Computed values

LDA gives Ga substituting for Si (6-fold site) in Ge2SiN4 in R3m (1 in 4) a calculated largest energy gap near the Fermi level of 1.712 eV and a calculated HOMO-LUMO gap of 0.000 eV.

SevenNet-l3i5 (machine-learned potential) predicts that W at the Ta position (next to 6 C) in trigonal C1 Mo1 N1 Ta1 in P3m1, #156 (sublattice concentration 1/8) has a substitutional energy of 0.39 eV.

RPBE gives the trigonal Bi1 Ga1 Ni1 Zn1(11-20) surface in P3m1, #156 (4.1 Å thick) an average DOS within approximately ±0.2 eV of the Fermi level of 0.653 states/eV per atom.

HSE06 gives the (110) surface of zinc-blende BP in F-43m (11.2 Å film) an IP of 6.08 eV.

revPBE gives cubic Co1 Fe1 Ni2 V12 in Fm-3, #202 an average DOS within approximately ±0.4 eV of the Fermi level of 1.078 states/eV per atom and a V6CoNi–V6FeNi mixing energy (Pm-3 endmembers as reference) of -2.524 meV/atom.

LDA predicts that delafossite LaCuO2 in R-3m, #166 has an atomic volume of 17.5 Å3/atom. In the lab, it shows a volume of 18.10 Å³/atom (diffraction).

EAM (force field) gives orthorhombic Co1 Cu3 in Pmmm, #47 an atomic volume of 11.7 Å3/atom.

HSE06@PBE predicts that rhombohedral Hf2 S6 Zr1 in R-3, #148 has a calculated minimum direct band gap of 2.449 eV.

r2SCAN gives a sheet of BN in Fmm2 (1 layer) a calculated energy band gap of 5.25 eV. Experimentally, BN (hexagonal monolayer, P63/mmc) has an optical gap of 6.1 eV (monolayer, film, 10 K, deep-UV reflectance).

PBE predicts that the (001) surface of HfTi4N5 in Immm (22.9 Å film) has an average nearest-neighbor distance of 2.102 Å, a film thickness (nucleus to nucleus) of 21.37 Å and a minimum interatomic distance of 2.009 Å.

rSCAN predicts that GaSc3N4 in Pmm2 has a calculated largest energy gap near the Fermi level of 1.484 eV and a calculated HOMO-LUMO gap of 1.484 eV.

EAM (force field) gives monoclinic Al3 Cu2 Ni2 in C2/m, #12 a bulk modulus of 82 GPa.

LDA (VWN) gives L12 Pd3Fe an average DOS within approximately ±0.2 eV of the Fermi level of 1.034 states/eV per atom, an avg. Fermi velocity vF of 2.740 10⁵ m/s, a spin polarisation near the Fermi level of -48.69 % and a maximum local spin moment of 3.276 μ_B. Experimentally, it has an ordered moment of 2.7 μB (Cu3Au type, for Fe).

PBE0@PBE predicts that a nanosheet of tetragonal Li1 O2 Sb1 in P4mm, #99 (1 monolayer) (remark: doubtful) has an IP of 6.52 eV.

PBE+D3(BJ) gives a sheet of In6TeSe2S3 in Cm (1 layer) (remark: doubtful) an IP of 6.15 eV.

PBE gives the (110) surface of SiSe2 in I-42d (10.6 Å film) an average nearest-neighbor distance of 2.247 Å, a film thickness (nucleus to nucleus) of 10.46 Å and a minimum interatomic distance of 2.094 Å.

PBEsol predicts that the rhombohedral Si1 Sn1(0001) surface in R-3m, #166 (hydrogen-terminated film, 6.9 Å thick) has an electron affinity χ of 3.93 eV.

PBE predicts that the tetragonal As1 In5 P4(100) surface in I-4m2, #119 (6.4 Å thick) has a calculated energy band gap of 0.63 eV.

WC predicts that ZnSe in I-4m2 (under +1.2% of biaxial strain in the (001) plane) has a calculated largest energy gap near the Fermi level of 1.298 eV and a calculated HOMO-LUMO gap of 1.298 eV. Measurements on unstrained ZnSe (F-43m) find a band gap of 2.71 eV (298 K).

PBEsol predicts that a substitutional Al impurity in white tin (tin) (doped with 3.12% aluminum) has an average DOS within approximately ±0.4 eV of the Fermi level of 0.491 states/eV per atom.

PW91 predicts that Pb substituting for Tl in AuTl2 in I4/mcm (6.25% Pb) has an average DOS within approximately ±0.4 eV of the Fermi level of 0.442 states/eV per atom.

r2SCAN predicts that the tetragonal As1 Ni1 Rh1(100) surface in P4/nmm, #129 (7.1 Å thick) has a work function of 4.82 eV.

HSE06@PBE predicts that tetragonal Ga2 Li1 Na1 Te4 in I-4, #82 has a calculated minimum direct band gap of 2.376 eV.

vdW-DF-C09 gives A-type yttria a me* of 0.78 m_e.